GaSe (P-6m2), (0001) surface / HSE06, as a correction to r2SCAN+rVV10 / ionisation energy calculated with HSE06 5.50 eV / electron affinity (EA) from the HSE06 hybrid functional 3.86 eV; vs experiment: GaSe (P-6m2): ionisation energy 5.4 eV (ultraviolet photoemission in ultrahigh vacuum); GaSe (phase not stated): electron affinity 3.35 eV
weberite-type La3TaO7(0 1 1) (Cmcm, orthorhombic), against: InP / HSE06, as a correction to r2SCAN+rVV10 / ionisation energy calculated with HSE06 6.62 eV / electron affinity (EA) from the HSE06 hybrid functional 1.41 eV
Zn9O8(OH)F(1 0 0) (Pnma, orthorhombic) / HSE06, as a correction to r2SCAN+rVV10 / ionisation energy calculated with HSE06 9.13 eV / electron affinity (EA) from the HSE06 hybrid functional 6.41 eV
B3 zinc oxide(1 1 0) / HSE06, as a correction to r2SCAN+rVV10 / ionisation energy calculated with HSE06 6.98 eV / electron affinity (EA) from the HSE06 hybrid functional 4.55 eV; vs experiment: ZnO (P63mc): ionisation energy 7.82 eV (photoemission threshold); ZnO (wurtzite, P63mc): electron affinity 4.35 eV
Ag3InF6(0 0 1) (P21/c, monoclinic) / HSE06, as a correction to r2SCAN+rVV10 (remark: about 0.5 eV less on a face of like energy) / ionisation energy calculated with HSE06 7.81 eV / electron affinity (EA) from the HSE06 hybrid functional 5.07 eV
Gd2MgZrO6(1 1 -2) (P21/c, monoclinic), against: GaAs / HSE06, as a correction to r2SCAN / ionisation energy calculated with HSE06 7.64 eV / electron affinity (EA) from the HSE06 hybrid functional 1.50 eV
zinc silicate phase II(1 1 0) / HSE06, as a correction to r2SCAN+rVV10 (remark: about 1.3 eV less on a face of like energy) / ionisation energy calculated with HSE06 9.04 eV / electron affinity (EA) from the HSE06 hybrid functional 4.26 eV
Gd2ScGaO6(0 1 0) (P21/c, monoclinic), against: GaN / HSE06, as a correction to r2SCAN / ionisation energy calculated with HSE06 7.38 eV / electron affinity (EA) from the HSE06 hybrid functional 0.99 eV
ordered W0.5Mo0.5O3(1 -1 0) (P-1, triclinic) / HSE06, with the vacuum from r2SCAN+rVV10 / ionisation energy calculated with HSE06 8.91 eV / electron affinity (EA) from the HSE06 hybrid functional 5.73 eV
Na2LiYIn2S6(1 3 1) (C2/m, monoclinic), against: water / HSE06, as a correction to r2SCAN / ionisation energy calculated with HSE06 6.07 eV / electron affinity (EA) from the HSE06 hybrid functional 2.99 eV
GaSn3I5Cl4 (P-3), (0001) surface / HSE06, with the vacuum from r2SCAN+rVV10 / ionisation energy calculated with HSE06 7.76 eV / electron affinity χ of the lowest-energy surface calculated with HSE06 5.08 eV
ZnAuF7 (Pmma), (001) surface / HSE06, as a correction to r2SCAN+rVV10 / ionisation energy calculated with HSE06 11.17 eV / electron affinity χ of the lowest-energy surface calculated with HSE06 8.04 eV
WO(PO4)F(0 1 0) (Cmcm, orthorhombic) / HSE06, as a correction to r2SCAN+rVV10 / ionisation energy calculated with HSE06 10.50 eV / electron affinity χ of the lowest-energy surface calculated with HSE06 5.91 eV
TiWSiO4(PO4)2(1 1 0) (P-1, triclinic) / HSE06, as a correction to r2SCAN+U+rVV10 (remark: a learned potential puts a cut that couldn't be used 0.15 J/m² lower) / ionisation energy calculated with HSE06 10.02 eV / electron affinity χ of the lowest-energy surface calculated with HSE06 5.97 eV
K2BaO2(01-12) (P-3m1, trigonal) / HSE06, as a correction to r2SCAN / ionisation energy calculated with HSE06 3.24 eV / electron affinity (EA) from the HSE06 hybrid functional -0.40 eV
Ca3Bi4Cr2O19 (R-3), (0001) surface / HSE06, as a correction to r2SCAN+rVV10 (remark: from the mean of two faces 2.3 eV apart) / ionisation energy calculated with HSE06 8.25 eV / electron affinity χ of the lowest-energy surface calculated with HSE06 5.43 eV
Sn3SbI5Cl4 (P-1), (001) surface / HSE06, as a correction to r2SCAN+rVV10 / ionisation energy calculated with HSE06 6.38 eV
Bi6MgO4(PO4)4 (P-1), (-111) surface, against: InP / HSE06, as a correction to r2SCAN (remark: the crystal distorts in a learned potential) / ionisation energy calculated with HSE06 7.11 eV / electron affinity (EA) from the HSE06 hybrid functional 2.30 eV
double perovskite La2MgZrO6(0 1 0), against: GaAs / HSE06, as a correction to r2SCAN / ionisation energy calculated with HSE06 6.99 eV / electron affinity (EA) from the HSE06 hybrid functional 1.01 eV
Pt4Br7F9(1 0 0) (P1, triclinic) / HSE06, as a correction to r2SCAN+rVV10 (remark: from the mean of two unlike faces) / ionisation energy calculated with HSE06 8.70 eV / electron affinity (EA) from the HSE06 hybrid functional 5.99 eV
cadmium hydroxyfluoride(0 1 0) (Pnma, orthorhombic), against: Si / HSE06, as a correction to r2SCAN+rVV10 / ionisation energy calculated with HSE06 7.68 eV / electron affinity (EA) from the HSE06 hybrid functional 3.93 eV
LiCu2B3S6(1 1 0) (I-42d, tetragonal), against: water / HSE06, as a correction to r2SCAN+rVV10 / ionisation energy calculated with HSE06 5.90 eV / electron affinity (EA) from the HSE06 hybrid functional 3.10 eV
KTbCl4(2 1 1) (P4/nbm, tetragonal), against: Si / HSE06, as a correction to r2SCAN+rVV10 (remark: about 0.4 eV less on a face of like energy; 4f levels left out) / ionisation energy calculated with HSE06 8.04 eV / electron affinity (EA) from the HSE06 hybrid functional 3.24 eV
3R-LaCuO2(01-12), against: GaAs / HSE06, as a correction to r2SCAN+rVV10 / ionisation energy calculated with HSE06 5.25 eV / electron affinity (EA) from the HSE06 hybrid functional 1.36 eV
gallium trichloride(2 0 -1) (C2/m, monoclinic), against: GaAs / HSE06, as a correction to r2SCAN+rVV10 (remark: about 0.4 eV less on a face of like energy) / ionisation energy calculated with HSE06 8.97 eV / electron affinity (EA) from the HSE06 hybrid functional 3.52 eV
Hf2ZrO6(0 1 0) (Pbcn, orthorhombic), against: GaN / HSE06, as a correction to r2SCAN (remark: about 0.9 eV less on a face of like energy) / ionisation energy calculated with HSE06 8.33 eV / electron affinity (EA) from the HSE06 hybrid functional 2.11 eV
BeGaAsTe (Pmn21), (010) surface, against: water / HSE06, as a correction to r2SCAN+rVV10 / ionisation energy calculated with HSE06 5.37 eV / electron affinity (EA) from the HSE06 hybrid functional 3.15 eV
Hg(OH)F (P212121), (010) surface / HSE06, as a correction to r2SCAN+rVV10 / ionisation energy calculated with HSE06 7.60 eV / electron affinity χ of the lowest-energy surface calculated with HSE06 4.90 eV
CaGaTaO5(0 0 1) (C2/c, monoclinic), against: SiC / HSE06, as a correction to r2SCAN (remark: about 0.8 eV more on a face of like energy) / ionisation energy calculated with HSE06 7.72 eV / electron affinity (EA) from the HSE06 hybrid functional 2.37 eV
ordered InAs0.25P0.75(1 1 0) (P-43m, cubic) / HSE06, as a correction to r2SCAN+rVV10 / ionisation energy calculated with HSE06 5.48 eV / electron affinity χ of the lowest-energy surface calculated with HSE06 4.16 eV
Ni6Mo2Sb2O17(0001) (R32, rhombohedral) / HSE06, as a correction to r2SCAN+U+rVV10 / ionisation energy calculated with HSE06 9.49 eV / electron affinity χ of the lowest-energy surface calculated with HSE06 5.54 eV
AuAlF8 (P-1), (001) surface / HSE06, as a correction to r2SCAN+rVV10 / ionisation energy calculated with HSE06 11.31 eV / electron affinity (EA) from the HSE06 hybrid functional 7.73 eV